Calculations on AlB3As4 in Imm2 with PBE+D3(BJ) yield a volume of 19.0 Å³/atom.
With PBEsol, we obtain for Hf3SiO8 in Immm a volume of 11.2 Å³/atom.
With MACE-MPA-0 (machine-learned potential), we obtain for Pb6C5Ge in P31m a volume of 20.8 Å³/atom.
Calculations on PbCdS2 in P3m1 with rev-vdW-DF2 yield a volume of 25.5 Å³/atom.
With PBE, we obtain for Ru4Ge3C in R3 a volume of 13.9 Å³/atom.
With PBEsol, we obtain for TaNbN2 in Pmm2 (at 1.5 GPa) a volume of 10.6 Å³/atom.
Calculations on NaH (sodium hydride) in Fm-3m with LDA yield a volume of 13.0 Å³/atom. When it is measured, the volume is 14.53 Å³/atom (diffraction).
With MACE-MPA-0 (machine-learned potential), we obtain for SrSnO3 (strontium tin oxide) in Imma a volume of 13.7 Å³/atom. Experiment gives SrSnO3 (Pnma) a volume of 13.07 Å³/atom (diffraction).
With r2SCAN, we obtain for WO3 (tungstia) in P-42_1m ((001) biaxial strain, ε = +1.2%) a volume of 14.1 Å³/atom. In experiments on unstrained WO3 (P21/c), the volume is 13.22 Å³/atom (diffraction).
With r2SCAN, we obtain for MnFe2Pd3Ni6 in Pmm2 a volume of 12.2 Å³/atom.
With PET-MAD-S 1.6+D3(BJ) (machine-learned potential), we obtain for MgF2 (magnesium difluoride) in Imma (C2/m symmetry prior to optimization) a volume of 17.8 Å³/atom. Experimentally, MgF2 (P42/mnm) has a volume of 10.87 Å³/atom (diffraction).
With r2SCAN, we obtain for HfP2S6 in Fdd2 ((001) biaxial strain, ε = -0.5%) a volume of 27.2 Å³/atom.
Calculations on alpha-caesium lead triiodide in Pm-3m with PBE yield a volume of 52.5 Å³/atom. In experiments on CsPbI3 (Pnma), the volume is 47.46 Å³/atom (295 K, diffraction).
With PBE+U, we obtain for LiCr2Te2O10 in C2/m a volume of 14.6 Å³/atom.
Calculations on Hf3ZrN2 in Amm2 (-1.2% strain applied along the [001] axis) with PBEsol yield a volume of 15.1 Å³/atom.
Calculations on Sn2GePb in Pm with PBE yield a volume of 34.7 Å³/atom.
With LAK, we obtain for TaNbSe8 in P422 a volume of 23.8 Å³/atom.
Calculations on Sn3HfTi2O9 in P4mm with PBE yield a volume of 14.1 Å³/atom.
With PBE+D3, we obtain for In2PAs in P-4m2 (-1.2% biaxial strain in the (001) plane) a volume of 27.3 Å³/atom.
With LDA, we obtain for TaNbO5 in I4mm a volume of 18.5 Å³/atom.
Calculations on LiTaSe3 in R-3c with r2SCAN yield a volume of 22.5 Å³/atom.
Calculations on ZnSiN2 (zinc silicon nitride) in P-6m2 with PET-OMAD-S (machine-learned potential) yield a volume of 10.0 Å³/atom.
Calculations on Ge2Al2Te5 in P-3m1 (at 1 GPa) with LDA yield a volume of 24.9 Å³/atom.
With PBE, we obtain for SrPbO3 (strontium metaplumbate) in Pm-3m a volume of 15.8 Å³/atom. As measured, SrPbO3 (Pnma) has a volume of 14.54 Å³/atom (diffraction).